First-principles data

Compound  Space group  Case  Functional  Remark  Volume [Å³/atom]  expt.
rhombohedral KO<sub>3</sub>Br  R3m  at 1.5 GPa  LDA  -  14.5  KO3Br (R3m) at ambient pressure: volume = 16.95 Å³/atom (diffraction)
NiSi3P4  I-42m  -  SevenNet-0 (machine-learned potential)  -  17.7  volume = 17.22 Å³/atom (diffraction)
rhombohedral ordered AlP<sub>0.5</sub>As<sub>0.5</sub>  R3m  -  LDA  -  21.1  -
tetragonal ordered CdS<sub>0.5</sub>Se<sub>0.5</sub>  P-4m2  -  Stillinger-Weber (force field)  -  26.2  -
CaSi2  I41/amd  -  r²SCAN  -  20.4  CaSi2 (P-3m1): volume = 22.25 Å³/atom (diffraction)
B20 CoSi  P2<sub>1</sub>3  at 3 GPa  GGA-PBEsol  -  10.4  -
orthorhombic NiB  Pnma  -  LDA  -  7.7  NiB (Cmcm): volume = 8.02 Å³/atom (diffraction)
Heusler TiCu<sub>2</sub>Al  -  at 8 GPa  PET-OMAD-S (machine-learned potential)  -  12.5  TiCu2Al (Fm-3m) at ambient pressure: volume = 13.66 Å³/atom (diffraction)
HfTiSi2  P4/mmm  -  LDA  -  17.0  -
C15 CaAl<sub>2</sub>  -  -  LDA  -  20.3  volume = 21.49 Å³/atom (diffraction)
cubic KBa<sub>3</sub>  Fm-3m  -  PET-OMAD-S (machine-learned potential)  -  61.3  -
c-BN  -  +2.4% uniaxial strain along [110]  non-SCC DFTB (tight binding)  -  6.5  unstrained BN (F-43m): volume = 5.91 Å³/atom (diffraction)
trigonal Pt<sub>2</sub>Ga<sub>3</sub>  P-3m1  -  SevenNet-0 (machine-learned potential)  doubtful: it relaxed to a cell whose proportions differ from the given one's by over 8%  17.0  volume = 15.95 Å³/atom (diffraction)
B2 AgCd  -  -  WC  -  18.1  volume = 18.46 Å³/atom (diffraction)
galena (PbS)  -  -  GGA-PBE  -  27.0  volume = 25.98 Å³/atom (200 K, diffraction)
tetragonal Zr<sub>2</sub>Ga  I4/mcm  -  MACE-MPA-0 (machine-learned potential)  -  20.3  volume = 20.39 Å³/atom (diffraction)
tetragonal ZrWTi<sub>2</sub>C<sub>4</sub>  I-4m2  -  GGA-PBEsol  -  10.6  -
zircon LuVO<sub>4</sub>  -  -  GGA-PBE  -  13.1  volume = 12.80 Å³/atom (298 K, diffraction)
cubic RhAl<sub>3</sub>  Pm-3m  -  PET-OMAD-S (machine-learned potential)  -  14.2  -
trigonal NbMo<sub>2</sub>  P-3m1  -  PET-OMAD-S (machine-learned potential)  -  16.0  -
α-GaN  -  -  PBE+D3  -  12.0  volume = 11.52 Å³/atom (diffraction)
D022 VAl<sub>3</sub>  -  +4.5% uniaxial strain along [110]  PET-OMAD-S (machine-learned potential)  -  14.9  -
zinc-blende InP  F-43m  -  PET-OMat-S (machine-learned potential)  -  26.4  volume = 25.03 Å³/atom (diffraction)
trigonal CaMg<sub>2</sub>Sb<sub>2</sub>  P-3m1  at 1 GPa  LDA  -  26.6  CaMg2Sb2 (P-3m1) at ambient pressure: volume = 28.51 Å³/atom (diffraction)